- LaNi2In [R-3m]: SevenNet-l3i5 (machine-learned potential) bulk modulus 82 GPa
- In₂AsPSe₈ [#1]: r2SCAN+D3(BJ) mean electron mass 0.57 electron masses
- Ba3S2Se [P-3m1], on the lattice of Pb3S2Se: rMGGAC calculated band gap 2.14 eV
- CsLiOsO₄ [#82]: HSE06 hybrid DFT calculated smallest direct gap 2.420 eV
- orthorhombic WP₂, +2% biaxial strain in the (100) plane, other dimensions held: MACE-MPA-0 (machine-learned potential) energy relative to the unstrained cell 17.07 meV/atom, mean in-plane stress, positive in tension 8.802 GPa
- MgMnPt₂ [#47], +2.25% uniaxial strain along [110]: AM05 net moment 0.00 μB per atom
- Ag₂HgGeS₃Se [#8]: HSE12s volume 24.1 Å³ per atom
- Be₃Zn₂SeTe₄ [#160], -0.75% uniaxial strain along [11-20]: DFT (PBEsol) (remark: doubtful) static permittivity 9.6
- NaPd₃B [#191]: HSE06 hybrid DFT volume 14.8 Å³ per atom
- NaCl-type MgTe, +0.5% biaxial strain in the (001) plane: HSE06 hybrid DFT calculated smallest direct gap 2.958 eV [experiment: unstrained MgTe (F-43m): band gap = 3.6 eV]
- ordered Hg₀.₂Zn₀.₈Te [#160], -1.5% uniaxial strain along [1-100]: DFT (PBEsol) (remark: without LO-TO splitting) top optical phonon 196 cm⁻¹
- LaZnSi [#187]: HSE06 hybrid DFT volume 22.7 Å³ per atom
- ordered Ti₀.₅Zr₀.₅C [#166]: r2SCAN meta-GGA resistivity at 300 K 16.5 μΩ cm
- ordered Cs₀.₂₅Rb₀.₇₅Br₂ [#8]: r2SCAN meta-GGA highest zone-centre vibration of the computed cell 209.7 cm⁻¹, energy of mixing from CsBr2 and RbBr2 in the C2/m structure 2.805 meV/atom
- CsGaS₂-mC16: r2SCAN meta-GGA lowest optical phonon at the zone centre (negative if imaginary) 34.00 cm⁻¹, mean electronic relative permittivity 3.529, long-wavelength refractive index (mean over directions) 1.879
- InSbF₆ [#12], +1.5% shear strain between [100] and [010]: HSE06 hybrid DFT (remark: doubtful: the cells may differ in a second way, such as a distortion that only some of them made, so their differences needn't come from the stated change) calculated smallest direct gap 4.881 eV